Computed values

DFT (PBE) gives Ga2N5Sc3 (space group R-3m) an average volume per atom of 10.8 Å³ per atom.
DFT-LDA predicts that MoNbS4 (space group P-6m2) (biaxial ε_∥ = -1.2%, (0001) plane) has an average volume per atom of 17.1 Å³ per atom.
DFT (PBEsol) gives Pd3Si2 (space group P-6m2) an average volume per atom of 15.2 Å³ per atom.
GFN1-xTB (tight binding) gives NbPt3S6Se2 (space group P2/m) an average volume per atom of 17.1 Å³ per atom.
PET-MAD-S 1.6 (machine-learned potential) gives MgO (magnesium monoxide) (space group Fm-3m) an average volume per atom of 9.3 Å³ per atom. When MgO (Fm-3m) is measured, the volume is 9.34 Å³/atom (296 K, diffraction).
DFT (PBEsol) gives ScN (scandium(III) nitride) (space group Fm-3m) (uniaxial [111] strain of -2%) an average volume per atom of 11.0 Å³ per atom. In experiments on unstrained ScN (Fm-3m), the volume is 11.39 Å³/atom (diffraction).
DFT (PBEsol) predicts that SnTi6Zn (space group P-6m2) has an average volume per atom of 16.5 Å³ per atom.
DFT (PBEsol) gives cubic aluminium arsenide (at a pressure of 3 GPa) an average volume per atom of 22.1 Å³ per atom. In the lab, AlAs (F-43m) at ambient pressure shows a volume of 22.67 Å³/atom (diffraction).
PBE+D3 gives O4SiSn (space group Cmmm) (biaxial ε_∥ = +3%, (001) plane) an average volume per atom of 10.6 Å³ per atom.
DFT (PBE) predicts that Al3GaLi2 (space group Pmmm) has an average volume per atom of 17.8 Å³ per atom.
r2SCAN meta-GGA gives hcp yttrium an average volume per atom of 33.5 Å³ per atom. Experimentally, it has a volume of 33.79 Å³/atom (diffraction).
r2SCAN meta-GGA predicts that B20 CoSi (space group P213) (at 2 GPa) has an average volume per atom of 10.4 Å³ per atom.
PET-OMat-S (machine-learned potential) gives CoNi2RuSi8 (space group P4mm) (biaxial ε_∥ = +1%, (001) plane) an average volume per atom of 13.7 Å³ per atom.
r2SCAN meta-GGA gives Na (space group Im-3m) an average volume per atom of 38.5 Å³ per atom. In experiments on it, the volume is 37.98 Å³/atom (78 K, diffraction).
MACE-MPA-0+D3(BJ) (machine-learned potential) predicts that CO2 (carbon dioxide) (space group P6222) (at a pressure of 12 GPa) has an average volume per atom of 8.2 Å³ per atom. Experiment gives CO2 (Pa-3) at ambient pressure a volume of 14.82 Å³/atom (150 K, diffraction).
DFT (PBEsol) predicts that WZ gallium monoarsenide (uniaxial [1-100] strain of -2.4%) has an average volume per atom of 22.7 Å³ per atom. Measurements on unstrained GaAs (F-43m) find a volume of 22.59 Å³/atom (diffraction).
DFT (PBE) predicts that Ba2FeTaO6 (barium iron tantalate) (space group P4/mmm) (remark: not the ground state) has an average volume per atom of 13.9 Å³ per atom.
SevenNet-0 (machine-learned potential) gives O4STa2 (space group C2/m) (at a pressure of 1.5 GPa) an average volume per atom of 21.0 Å³ per atom.
SevenNet-0 (machine-learned potential) gives Al2Cd3O6 (space group R3m) an average volume per atom of 13.0 Å³ per atom.
DFT-LDA predicts that InTe (indium(II) telluride) (space group C2/m) has an average volume per atom of 30.1 Å³ per atom. Measurements on InTe (Fm-3m) find a volume of 29.22 Å³/atom (diffraction).
DFT-LDA gives AsIn4PSb2 (space group P3m1) an average volume per atom of 30.1 Å³ per atom.
SevenNet-l3i5 (machine-learned potential) predicts that NbO2 (space group C2/m) (+1.2% biaxial strain in the (100) plane) has an average volume per atom of 14.1 Å³ per atom. In experiments on unstrained NbO2 (I41/a), the volume is 11.72 Å³/atom (diffraction).
r2SCAN meta-GGA gives Li2NbSe2 (space group P-4m2) (67% unlike-species pairs, P-4m2 ordering) an average volume per atom of 21.1 Å³ per atom.
DFT (PBEsol) gives GePd4Si (space group C2/m) (at a pressure of 6 GPa) an average volume per atom of 15.1 Å³ per atom.